We ran r2SCAN on Sr<sub>5</sub>MgGa<sub>2</sub> (#140) and found that its computed band gap is 0.0 eV.

We ran HSE06 on Na2ZrGe2O7 (P-1) and found that its computed band gap is 5.7 eV.

When LuCuO<sub>3</sub> (#62) is calculated with HSE06, the computed band gap is 1.7 eV.

When Cs<sub>3</sub>U<sub>2</sub>NpS<sub>9</sub> (#164) is calculated with HSE06, the computed band gap is 1.1 eV.

We ran HSE06 on CaBi<sub>2</sub>O<sub>6</sub> (#162) and found that its computed band gap is 2.6 eV.

When Ag<sub>3</sub>InTiTe<sub>4</sub> (#215) is calculated with HSE06, the computed band gap is 1.9 eV.

We ran HSE06 on Gd<sub>2</sub>Rh<sub>2</sub>Pb (#65) and found that its computed band gap is 0.0 eV.

When Bi6Ti3RuO18 (P1) is calculated with HSE06, the computed band gap is 0.5 eV.

We ran r2SCAN on Cs3Na2HgF9 (P-3m1) and found that its computed band gap is 0.0 eV.

We ran r2SCAN on NbV<sub>3</sub>W (#12) and found that its computed band gap is 0.0 eV.

When Na<sub>3</sub>CeBr<sub>6</sub> (#5) is calculated with HSE06, the computed band gap is 4.8 eV.

When C<sub>13</sub>H<sub>23</sub>BN<sub>2</sub> (#4) is calculated with HSE06, the computed band gap is 5.2 eV.

When SrLa<sub>2</sub>ThN<sub>4</sub> (#42) is calculated with HSE06, the computed band gap is 1.6 eV.

When MgGaAlO<sub>4</sub> (#91) is calculated with HSE06, the computed band gap is 5.9 eV.

We ran GW (G₀W₀@r2SCAN) on Sr<sub>7</sub>Sn(BO<sub>3</sub>)<sub>6</sub> (#148) and found that its computed band gap is 6.9 eV.

We ran HSE06 on Ba<sub>3</sub>Bi<sub>5</sub> (#43) and found that its computed band gap is 0.0 eV.

We ran GW (G₀W₀@r2SCAN) on GaAl<sub>3</sub>O<sub>6</sub> (#148) and found that its computed band gap is 8.2 eV. Measurements on GaAl3O6 (alloy, R-3c) find a band gap of 7.88 eV (film, XPS energy-loss onset).

When Sm-211 (BaSm<sub>2</sub>CuO<sub>5</sub>) is calculated with HSE06 (remark: 4f levels left out), the computed band gap is 3.7 eV.

We ran HSE06 on TlPbScCl<sub>6</sub> (#163) and found that its computed band gap is 4.5 eV.

We ran HSE06 on Tl5Te2Cl (I4/mcm) and found that its computed band gap is 0.2 eV.

We ran HSE06 on CaYAgTe<sub>2</sub>Se (#63) and found that its computed band gap is 1.5 eV.

When HfZr<sub>2</sub>Se<sub>4</sub> (#12) is calculated with HSE06, the computed band gap is 0.0 eV.

When Ti<sub>2</sub>CoRhSb<sub>2</sub> (#6) is calculated with r2SCAN, the computed band gap is 0.8 eV.

When CsKSnI<sub>4</sub> (#107) is calculated with HSE06, the computed band gap is 1.2 eV.

We ran HSE06 on Sr<sub>3</sub>Mg<sub>2</sub>P<sub>4</sub> (#12) and found that its computed band gap is 0.5 eV.

We ran r2SCAN on Ti<sub>3</sub>V<sub>3</sub>Ga<sub>2</sub> (#155) and found that its computed band gap is 0.0 eV.

When Cs<sub>3</sub>RbHg<sub>2</sub>Cl<sub>8</sub> (#164) is calculated with HSE06, the computed band gap is 4.5 eV.

When C<sub>10</sub>H<sub>13</sub>NO (#4) is calculated with HSE06, the computed band gap is 4.9 eV.

When ScFe2RuC (P4/mmm) is calculated with r2SCAN, the computed band gap is 0.0 eV.

When Ba3As4P (Pnma) is calculated with HSE06, the computed band gap is 0.0 eV.

When In<sub>2</sub>AlCrSe<sub>6</sub> (#15) is calculated with HSE06, the computed band gap is 1.4 eV.

When MgTi<sub>4</sub>Te<sub>8</sub> (#166) is calculated with HSE06, the computed band gap is 0.0 eV.